## Tl3SbS4 (I-43m)
r²SCAN+rVV10 results
mass that the first step takes up as O2: 7.4 %

## Mg3Ni2F12 (R3)
r²SCAN+U results
calculated least direct gap: 1.93 eV

## CaTi2O5 (C2/m)
r²SCAN results
calculated band gap: 1.69 eV

## MnBr2 (P-3m1)
r²SCAN+U+rVV10 results
energy of formation: -1.26 eV/atom
lab value: formation enthalpy -92 kcal/mol (298 K, from Mn(s) and liquid Br2, evaluated from literature data)

## RbFeMo2O8 (P-3)
r²SCAN results
calculated band gap: 2.14 eV

## Ni6MnO7 (R-3m), transition: Néel
r²SCAN+U fit to orders results
mean-field Néel temperature by the fit to orders: 445 K
Curie-Weiss temperature by the fit to orders: -428 K
magnon bandwidth by the fit to orders: 126 meV
magnon speed by the fit to orders: 32.1 km/s

## KNaS2 (P63/mmc)
r²SCAN results
density: 1.96 g/cm³
energy above competing phases: 19 meV/atom
cohesive energy: 3.01 eV/atom

## Sr2TiO4 (distrontium titanate) (Pnma)
r²SCANh results
volume: 17.2 Å³/atom
lab value: Sr2TiO4 (I4/mmm): volume 13.58 Å³/atom (diffraction)

## CaNi3O6 (C2/m)
r²SCAN+rVV10 results
calculated band gap: 0.50 eV

## Pb2MnReO6 (I4mm)
r²SCAN+U results
largest atomic moment: 4.01 μB
magnetisation: 0.00 T
lead of parallel spins over the best other order: -16 meV per magnetic atom

## La2CoGe6 (Pm)
r²SCAN results
volume: 21.3 Å³/atom

## GeTe (germanium monotelluride) (P213)
HSEsol results
calculated least direct gap: 0.44 eV
density: 6.40 g/cm³
energy above competing phases: 32 meV/atom
lab value: GeTe (R3m): density 6.2 g/cm³

## La2BiO2 (I4/mmm)
r²SCAN results
volume: 23.7 Å³/atom

## Li3BeZn2As3 (P3m1)
HSE results
calculated least direct gap: 2.12 eV

## LiMnP (Pnma)
r²SCAN results
net moment: 0.00 μB/atom

## CuO (copper(II) oxide) (P6422)
r²SCAN results
net moment: 0.00 μB/atom

## Zr3N2S2Cl2 (P-3m1)
r²SCAN+rVV10 results
energy of formation: -2.05 eV/atom

## AgScP2Se6 (P-31c)
r²SCAN+D4 results
volume: 24.5 Å³/atom

## CaEu2H6 (P-62m)
r²SCAN+rVV10 results
density: 5.13 g/cm³
energy above competing phases: 8 meV/atom
cohesive energy: 3.04 eV/atom

## LaInGaH (P3m1)
r²SCAN results
volume: 20.2 Å³/atom

## KBa2Te3 (C2/m)
r²SCAN+rVV10 results
density: 4.66 g/cm³
energy above competing phases: 35 meV/atom
cohesive energy: 3.86 eV/atom

## Cr2Nb2Si2N7 (P-3m1)
r²SCAN results
density: 5.57 g/cm³
energy above competing phases: 67 meV/atom
cohesive energy: 5.91 eV/atom
states at Fermi level: 0.30 per eV per atom

## Co2SiP (P21/c)
r²SCAN results
volume: 11.3 Å³/atom

## Ba2OsO6 (Fm-3m)
GGA-PBE results
energy of formation: -1.91 eV/atom

## B1 manganese monoxide, transition: Néel
r²SCAN+U fit to orders results
Curie-Weiss temperature by the fit to orders: -407 K
magnon bandwidth by the fit to orders: 26 meV
magnon speed by the fit to orders: 10.1 km/s
lab value: Curie-Weiss temperature -610 K (fcc)

## NaCu(CN)2 (P63/mmc)
HSE results
calculated band gap: 3.51 eV

## ZnCrS2 (I212121)
r²SCAN+rVV10 results
largest atomic moment: 3.30 μB
magnetisation: 0.59 T
size of the spin polarisation at Fermi level: 100 %
lead of parallel spins over the best other order: 5 meV per magnetic atom

## rhombohedral lanthanum orthoferrite
PBE+U results
net moment: 0.00 μB/atom
lab value: LaFeO3 (orthorhombic perovskite, Pnma): saturation moment per atom 0.0088 μB (single crystal, in a saturating field, weak ferromagnetic moment of canted antiferromagnet)

## CsCuZn2Se3 (Ama2)
GGA-PBEsol results
energy of formation: -0.67 eV/atom

## CuTaMo2S6 (P63/mcm)
r²SCAN+rVV10 results
net moment: 0.00 μB/atom

## KBaCeBiO6 (F-43m)
r²SCAN results
density: 6.44 g/cm³
energy above competing phases: 7 meV/atom
cohesive energy: 5.03 eV/atom

## CsTe4 (P21/c)
HSE results
calculated least direct gap: 0.90 eV